Computed values

Crystal	Symmetry	Case	Functional	Remark	Result	measured
Ru2Cl5I	Amm2	neutral Xe at an interstitial site (Xe_i), calculated in a cell of 32 atoms	r2SCAN+rVV10	-	density of states within about 0.4 eV of the Fermi energy 0.562 states/eV per atom	-
B6As5Sb	Pm	neutral As vacancy (site 4 of 5), 48-atom cell, from the pure elements	LDA	doubtful: it includes the strain energy of another functional's geometry	ΔEf 5.99 eV	-
YNbO4	P2/c	(010) surface, 16.2 Å film	LDA	-	E_vac − E_CBM 4.15 eV	-
Au8Ag3(100) slab	C2/m	4.4 Å thick film	HISS	-	density of states within about 0.2 eV of the Fermi energy 0.221 states/eV per atom	-
KIrS2	P-3m1	(11-20) surface, 7.3 Å film	HSE06	-	valence band maximum below the vacuum level 3.98 eV	-
HfZr2Cr2N5(010) slab	C2/m	8.9 Å thick film	HSE06	-	density of states within about 0.2 eV of the Fermi energy 0.163 states/eV per atom; spin polarisation near the Fermi level -8.09 %; largest on-site spin moment 3.114 μB	-
KZrTe2	R3m	-	MACE-MPA-0 (machine-learned potential)	-	arithmetic mean of the Voigt and Reuss shear moduli 16.45 GPa; Young's modulus (Voigt–Reuss–Hill average) 42.00 GPa; elastic constant C11 48.68 GPa; elastic constant C12 18.87 GPa; elastic constant C13 22.65 GPa; elastic constant C33 58.01 GPa	-
ilmenite-type ZnSiO3	R-3	Se replacing Zn (SeZn), 1 in every 8 substituted	r2SCAN	-	cell length a 4.783 Å; length of lattice vector c 13.96 Å; average distance from the dopant site to its 3 nearest neighbors 1.977 Å; relative change in volume per atom 2.874 %	-
La2RuPd	Fm-3m	(110) surface, 12.6 Å film	r2SCAN	-	density of states within about 0.2 eV of the Fermi energy 0.694 states/eV per atom	-
HfV6Sn6	P6/mmm	(10-11) surface, 12.4 Å film	PBEsol	-	workfunction 4.41 eV	-
RbH2OF	Pnma	(010) surface, 6.2 Å film	HISS	-	computed VBM–CBM gap 7.74 eV	-
UPS	P4/nmm	neutral S vacancy (VS), calculated in a cell of 24 atoms	HISS	-	total spin magnetic moment of the cell 17.85 μB; largest on-site spin moment 2.394 μB	-
Pd2NiF8(100) slab	C2/m	8.9 Å thick film	HSE06	not the ground state; doubtful	magnetic moment 0.18 μ_B/atom	-
Na2PSe3	Cmce	Si substituting for P, 1 in 4	HSE06	doubtful: it includes the strain energy of another functional's geometry	substitutional energy 0.61 eV	-
PtAl4Si	R-3m	-	LDA	-	density of states within about 0.4 eV of the Fermi energy 0.329 states/eV per atom	-
Cs3MnO3	P1	Ba substituting for Cs (5-fold site), 1 in 12	optPBE-vdW	doubtful: it includes the strain energy of another functional's geometry	substitutional energy -0.72 eV	-
Ra2Sn	Fm-3m	-	PBEsol	-	enthalpy of formation -0.45 eV per atom	-
MgPdAu6(110) slab	Fmmm	9.3 Å thick film	PBEsol	-	density of states within about 0.2 eV of the Fermi energy 0.367 states/eV per atom	-
Ti2RhPtCu2Al2	P-4m2	neutral Al-on-Cu antisite (AlCu) (site 2 of 2), calculated in a cell of 32 atoms	rev-vdW-DF2	-	density of states within about 0.4 eV of the Fermi energy 0.499 states/eV per atom	-
L12 ScRh3	-	-	optB88-vdW	doubtful: it includes the strain energy of another functional's geometry	enthalpy of formation -0.66 eV per atom	formation enthalpy = -207 kJ/mol (give or take 0.015, by direct synthesis calorimetry)
ZrCo2Al	Fm-3m	Hf substituting for Zr, 1 in 8	v2-sregTM	-	density of states within about 0.4 eV of the Fermi energy 0.404 states/eV per atom; spin polarisation near the Fermi level 82.85 %; total spin magnetic moment of the cell 8.006 μB; largest on-site spin moment 0.678 μB	-
PtNi2CuAl4(110) slab	P4mm	4.1 Å thick film	SG4	doubtful: it includes the strain energy of another functional's geometry	γ_surf 1.62 J m⁻²	-
Sc5Al3	C2/m	Ga replacing Al (GaAl) (next to 12 Sc), 1 in every 12 substituted	HSE06	-	density of states within about 0.4 eV of the Fermi energy 0.646 states/eV per atom	-
cubic antiperovskite Ca3SnO	-	-	B3LYP	-	computed largest eigenvalue gap in the neighborhood of the Fermi level 0.866 eV; computed occupied-unoccupied gap 0.866 eV	-